TaMoGaC (P-6m2) by r2SCAN -> Mo quadrupolar coupling magnitude 0.186 MHz, Mo NQR frequency ν_NQR (highest line) 0.056 MHz, V_zz(C) 0.06 ×10²¹ V/m², EFG asymmetry parameter η at the C site 0.00
BiAmV2O8 (I-4m2) by r2SCAN -> m*_DOS (electrons) 24 m_0, N_C (300 K) 2.9e+21 cm^-3, E(next same-spin CB) − E(lowest CB) 0.83 eV, effective hole mass 16 m_0, density of states effective mass of holes 9.4 m_0, N_v at 300 K 7.2e+20 cm^-3
triclinic KAuS₂O₈ (P1̄, no. 2) by r2SCAN -> S quadrupolar coupling magnitude 9.27 MHz, S NQR frequency ν_NQR (highest line) 5.10 MHz
cubic TiCu₃LiSe₄ (P4̄3m, no. 215) by r2SCAN -> average Bader charge of Li 0.89 e, average Bader charge of Cu 0.36 e, average Bader charge of Ti 1.59 e, average Bader charge of Se -0.89 e
rhombohedral CoErH₆ (R3̄m, no. 166) by r2SCAN -> valence-band hole effective mass within the ab plane 0.49 m_0, effective hole mass along the crystallographic c axis 0.41 m_0
2H-WTe2 (P63/mmc) by r2SCAN shifted to the HSE06 gap+SOC -> n_o(589 nm) 4.44, refractive index at 589 nm for light polarized along c 3.80
hexagonal Sn₃La₁₀Sb₃ (P6̄2m, no. 189) by r2SCAN -> La-5d N(E_F) per eV per La atom 0.80, La-4f N(E_F) per eV per La atom 0.065, Sn-5s N(E_F) per eV per Sn atom 0.008, Sn-5p N(E_F) per eV per Sn atom 0.12, Sb-5s N(E_F) per eV per Sb atom 0.009, Sb-5p N(E_F) per eV per Sb atom 0.082
monoclinic C₁₅H₁₀N₂O₂S (Cc, no. 9) by r2SCAN+rVV10 -> E(VB) − E(VB−1) 0.00 eV
monoclinic Pd₂FeTe₆ (C2/m, no. 12) by r2SCAN+rVV10 -> V_zz(Fe) -7.04 ×10²¹ V/m², EFG asymmetry parameter η at the Fe site 0.25, V_zz(Pd) 1.54 ×10²¹ V/m², EFG asymmetry parameter η at the Pd site 0.77, Pd quadrupolar coupling magnitude 24.6 MHz, Pd NQR frequency ν_NQR (highest line) 6.76 MHz
monoclinic K₂CeP₂O₈ (P2₁/c, no. 14) by r2SCAN -> calculated minimum vertical gap between the valence and conduction bands 1.76 eV; vs measured: band gap 2.46 eV (optical absorption)
cubic Zn₂₄Mg₅ (I4̄3m, no. 217) by r2SCAN -> atomic volume 15.2 Å3/atom
tetragonal AlIn₃Zr₁₂ (P4/mmm, no. 123) by r2SCAN -> Zr-4d N(E_F) per eV per Zr atom 0.77, In-5s N(E_F) per eV per In atom 0.013, In-5p N(E_F) per eV per In atom 0.20, Al-3p N(E_F) per eV per Al atom 0.19
tetragonal Zn₄PtPd₅ (P4/mmm, no. 123) by r2SCAN -> lightness in the CIE L*a*b* color space 81, CIE 1976 a* coordinate 1, CIE b* 7, chroma C* 7
monoclinic Al₃Y₂Si₂ (C2/m, no. 12) by r2SCAN -> lightness in the CIE L*a*b* color space 80, CIE 1976 a* coordinate 1, CIE b* -1, chroma C* 1
Sr2IrZn3Sn4 (P-4m2) by r2SCAN -> average Bader charge of Sr 1.40 e, average Bader charge of Ir -1.28 e, average Bader charge of Zn -0.15 e, average Bader charge of Sn -0.27 e
tetragonal Cr₂HoSi₂ (I4/mmm, no. 139) by r2SCAN -> reflection dip wavelength λ_dip 460 nm, reflectivity at the dip wavelength 40 %
Bi14MoO24 (I4/m) by r2SCAN -> average Bader charge of Bi 1.93 e, average Bader charge of Mo 2.47 e, average Bader charge of O -1.23 e
tetragonal CrNa₂CsS₄ (I4̄2m, no. 121) by r2SCAN+rVV10 -> m*_DOS (electrons) 1.7 m_0, N_C (300 K) 5.6e+19 cm^-3, E(next same-spin CB) − E(lowest CB) 0.88 eV, effective hole mass 4.2 m_0, density of states effective mass of holes 4.7 m_0, N_v at 300 K 2.5e+20 cm^-3
monoclinic Zr₂P₂O₁₂Se (Cc, no. 9) by r2SCAN -> average Bader charge of Zr 2.82 e, average Bader charge of P 3.92 e, average Bader charge of Se 3.14 e, average Bader charge of O -1.38 e
monoclinic arsenic trioxide (C2, no. 5) by r2SCAN+rVV10 -> in-plane electron effective mass 1.0 m_0, m*_DOS (electrons) 1.4 m_0, N_C (300 K) 4.4e+19 cm^-3, gap to the next-higher conduction band 0.72 eV, effective hole mass 1.3 m_0, hole eff. mass (in-plane) 1.0 m_0
triclinic C₃₀H₂₂N₆ (P1̄, no. 2) by r2SCAN+rVV10 -> ΔE_hull 263 meV per atom, atomization energy per atom 5.28 eV atom⁻¹, ρ 1.34 g/cm³
rhombohedral NpCoMg₂O₆ (R3, no. 146) by r2SCAN+U -> minimum Mg–O interatomic distance 2.03 angstrom, minimum Co–O interatomic distance 2.07 angstrom, minimum Np–O interatomic distance 2.07 angstrom
Sc8InAl2 (Immm) by r2SCAN -> atomic volume 22.7 Å3/atom
orthorhombic Al₂ZnIr₂NiTi₃ (Amm2, no. 38) by r2SCAN -> N(E_F) with SOC 0.42 per eV per atom, spin-orbit-corrected cohesive energy E_coh 5.20 eV atom⁻¹
SmIr3B2 (P6/mmm) by r2SCAN -> minimum Ir–B interatomic distance 2.22 angstrom, shortest Sm–Sm bond length 3.13 angstrom
tetragonal Ir₉Fe₂Cr (P4/mmm, no. 123) by r2SCAN+SOC -> magneto-crystalline anisotropy energy density K_MCA -10.6 MJ/m³, MCA energy -3.6 meV per magnetic atom
Ag3BiCl7 (Cm) by r2SCAN+rVV10 -> E_form -0.81 eV atom⁻¹
hexagonal Al₃Pd₂Ce (P6/mmm, no. 191) by r2SCAN -> intensity reflection coefficient at 450 nm 38 %, intensity reflection coefficient at 550 nm 43 %, intensity reflection coefficient at 633 nm 58 %, intensity reflection coefficient at 650 nm 59 %
La2Rh4GeSi3 (P-4m2) by r2SCAN -> bulk elastic modulus 150 GPa
cubic Ru₄Cu₃NaO₁₂ (Im3̄, no. 204) by r2SCAN+U -> reflection dip wavelength λ_dip 550 nm, reflectivity at the dip wavelength 26 %
rhombohedral MoNa₃O₃F₃ (R3, no. 146) by r2SCAN -> 4d orbital population per Mo atom (occupied states) 3.3, occupied Mo 4d band centre relative to the VBM -3.37 eV, 2p orbital population per O atom (occupied states) 4.8, occupied O 2p band centre relative to the VBM -1.32 eV, 2p orbital population per F atom (occupied states) 5.7, occupied F 2p band centre relative to the VBM -2.24 eV
orthorhombic AlPt₂PdZr₃Mg₂ (Amm2, no. 38) by r2SCAN -> 4d orbital population per Zr atom (occupied states) 3.1, normalized first moment of the occupied Zr 4d projected density of states about E_F -2.35 eV, 4d orbital population per Pd atom (occupied states) 9.4, normalized first moment of the occupied Pd 4d projected density of states about E_F -3.89 eV, 5d orbital population per Pt atom (occupied states) 8.9, normalized first moment of the occupied Pt 5d projected density of states about E_F -4.10 eV